DFT results

1. SbF3 [P63], under an applied pressure of 4 GPa: HSE12 calculated band gap 6.0 eV; vs observed: SbF3 (Ama2) at ambient pressure: optical gap = 4.3 eV (UV-vis-NIR absorption edge)
2. orthorhombic LaTiO3 [Pnma], +0.8% uniaxial strain along [001]: PBEsol+DMFT maximum PM-phase persistent d-shell moment 0.455 Bohr magnetons, instantaneous d-shell moment (maximum over sites) 1.349 Bohr magnetons, quasiparticle mass enhancement factor m*/mb 1.884